Simulation summary

At the MACE-MPA-0 (machine-learned potential) level, lithium substituting for manganese (LiMn) in MnFeCo2Ni4 (space group P-4m2, No. 115) (1 in 4) shows an energy of substitution of 0.6 eV.

At the TM level, Ti substituting for Sc (next to 3 As, 1 Ge and 2 Se) in Sc4GeAs2Se (space group P2/m) (25% Ti) shows a DOS within ~0.4 eV of EF of 0.375 states/eV per atom.

According to DFT (r2SCAN), TaAg3Pt (space group Cm) has a B0 of 154 GPa.

At the DFT-LDA level, ZrPdGe (space group Pnma, No. 62) shows a calculated electronic band gap of 0.0 eV.

According to hybrid DFT (HSE06), ordered Ba0.25Sr0.75S (110) (space group P4/mmm, No. 123) (12.2 Å film) has a calculated minimum direct band gap of 3.298 eV.

According to DFT (r2SCAN), Li substituting for Au in L10 AuCu (space group P4/mmm) (1 in 16) has an energy of substitution of -0.4 eV.

At the hybrid DFT (HSE06) level, Ga2AlBAs4 (010) (space group Cm, No. 8) (3.8 Å film) shows an ionization potential (IP) of 5.8 eV.

At the DFT (PBEsol) level, CoSeS (001) (space group P2_13, No. 198) (5.6 Å film) shows an ionization potential (IP) of 4.8 eV.

At the rVV10 level, Sb substituting for S (4-fold site) in Bi2OS2 (space group Cmme) (1 in 12) (remark: doubtful) shows a calculated largest spacing between adjacent energy levels near the Fermi level of 0.215 eV. Experiment gives Bi2OS2 (P4/nmm) an optical gap of 0.99 eV (from a Tauc plot that assumes a direct transition, at an unstated temperature, by diffuse reflectance, on a powder).

According to optB88-vdW, alpha-cristobalite SiO2 (001) (8.8 Å film) has a calculated electronic band gap of 4.1 eV. Experimentally, bulk SiO2 (phase not stated) has a band gap of 8.6 eV (bulk).

According to DFT (PBEsol), InMoO4F (space group C2/m) has a calculated largest spacing between adjacent energy levels near the Fermi level of 3.867 eV and a calculated energy gap between occupied and unoccupied states of 3.867 eV.

At the MACE-MPA-0 (machine-learned potential) level, FeSN (space group Pmn2_1, No. 31) shows a ΔHf of 0.1 eV atom⁻¹.